{"formula": "AgCsF4", "sg": "#123", "xc": "SevenNet-0 (machine-learned potential)", "bulk modulus [GPa]": 38}
{"formula": "X2-O5SiY2", "sg": "#15", "case": "-1% biaxial strain in the (001) plane", "xc": "SevenNet-l3i5 (machine-learned potential)", "energy relative to the unstrained cell [meV/atom]": 1.887, "mean in-plane stress, positive in tension [GPa]": -2.205}
{"formula": "AlS2", "sg": "P-1", "case": "on the lattice of GaS2", "xc": "BEEF-vdW", "shear modulus (Hill average) [GPa]": 10.60, "Young's modulus (Hill average) [GPa]": 25.82, "Poisson's ratio (Hill average)": 0.218}
{"formula": "Ba3SSe2", "sg": "Immm", "case": "+3% shear strain between [001] and [100]", "xc": "DFT-HSE06", "remark": "doubtful", "electron effective mass [m_e]": 0.42}
{"formula": "MgHf2C", "sg": "R3m", "xc": "rev-vdW-DF2", "remark": "doubtful: it includes the strain energy of another functional's geometry", "formation energy [eV/atom]": -0.51}
{"formula": "GaIn6N7", "sg": "#146", "case": "-1.2% uniaxial strain along [1-100]", "xc": "DFT-r2SCAN", "lattice constant c [Å]": 8.561, "density [g/cm³]": 6.818, "mean distance to the nearest neighbour [Å]": 2.085, "shortest distance from Ga to its first shell of neighbours [Å]": 1.968, "longest distance from Ga to its first shell of neighbours [Å]": 1.974, "mean transverse strain [%]": 0.368}
{"formula": "As3Lu2Y", "sg": "#139", "xc": "SevenNet-l3i5 (machine-learned potential)", "lowest optical phonon at the zone centre (negative if imaginary) [cm⁻¹]": 55.07}
{"formula": "GaN6Sc2Y3", "sg": "#25", "xc": "DFT-r2SCAN", "remark": "doubtful", "electron effective mass [m_e]": 0.26}
{"formula": "PPd5", "sg": "#12", "xc": "DFT-PBEsol", "density [g/cm³]": 10.94, "mean distance to the nearest neighbour [Å]": 2.350, "lattice constant a [Å]": 5.450, "lattice constant b [Å]": 7.775, "lattice constant c [Å]": 8.252, "β of the conventional cell [°]": 102.2}
{"formula": "FeK3O4", "sg": "#139", "xc": "DFT-HSE06", "formation energy [eV/atom]": -1.22}
{"formula": "AuMgY2", "sg": "#225", "xc": "PET-MAD-S 1.6 (machine-learned potential)", "lowest optical phonon at the zone centre (negative if imaginary) [cm⁻¹]": 48.33}
{"formula": "AlO3Y", "sg": "#62", "case": "+1% biaxial strain in the (001) plane", "xc": "DFT-PBEsol", "volume [Å³/atom]": 10.3, "lab value": "unstrained AlO3Y (P63/mmc): volume = 12.34 Å³/atom (diffraction)"}
{"formula": "GaLiPdPt", "sg": "#99", "xc": "r2SCAN+SOC", "formation energy [eV/atom]": -0.62}
{"formula": "Al10CuIr", "sg": "#47", "case": "+6.75% shear strain between [010] and [001]", "xc": "v2-sregTM", "density of states within about 0.4 eV of the Fermi level [states/eV per atom]": 0.337}
{"formula": "AgCo2NiRh2", "sg": "#38", "xc": "SevenNet-0 (machine-learned potential)", "bulk modulus [GPa]": 196}
{"formula": "Ca2O6ScTa", "sg": "#123", "xc": "DFT-PBEsol", "density [g/cm³]": 5.212, "mean distance to the nearest neighbour [Å]": 2.102, "lattice constant a [Å]": 3.987, "lattice constant c [Å]": 8.060, "mean distance from the Ca site to its 12 nearest neighbours [Å]": 2.846}
{"formula": "CuMn7O8", "sg": "#123", "case": "on the lattice of Mg7CuO8", "xc": "DFT-r2SCAN", "elastic constant C13 [GPa]": 194.3, "elastic constant C33 [GPa]": 294.8, "elastic constant C44 [GPa]": 59.43, "largest spin moment on one atom [μB]": 4.194, "Poisson's ratio (Hill average)": 0.391, "longitudinal speed of sound in a polycrystal [km/s]": 6.848}
{"formula": "Ge2IrRhSr", "sg": "#119", "case": "+1% biaxial strain in the (110) plane", "xc": "DFT-r2SCAN", "lattice constant a [Å]": 4.209, "lattice constant c [Å]": 10.95, "density [g/cm³]": 9.037, "mean distance to the nearest neighbour [Å]": 2.627, "shortest distance from Sr to its first shell of neighbours [Å]": 3.299, "longest distance from Sr to its first shell of neighbours [Å]": 3.454}
{"formula": "CdCu3Ti8", "sg": "#12", "case": "+2.4% uniaxial strain along [001]", "xc": "DFT-PBEsol", "volume [Å³/atom]": 15.6}
{"formula": "C8H12N4", "sg": "#2", "xc": "DD-r2SCANH", "calculated smallest direct gap [eV]": 7.550}
{"formula": "AgBC4N4", "sg": "#215", "xc": "WC", "electron effective mass [m_e]": 2.79}
{"formula": "Ag2CuF4", "sg": "Cmce", "case": "+1% biaxial strain in the (001) plane", "xc": "mTASK", "magnetic moment [μB/atom]": 0.14}
{"formula": "BiCl6KMn", "sg": "#149", "case": "spins ferromagnetic", "xc": "DFT-r2SCAN", "lattice constant a [Å]": 6.848, "density [g/cm³]": 3.138, "mean distance to the nearest neighbour [Å]": 2.631}
{"formula": "Ba5O14SrTi4", "sg": "#38", "case": "+1% uniaxial strain along [001]", "xc": "rigid-ion Morse (force field)", "energy relative to the unstrained cell [meV/atom]": 0.570, "uniaxial stress, positive in tension [GPa]": 1.282}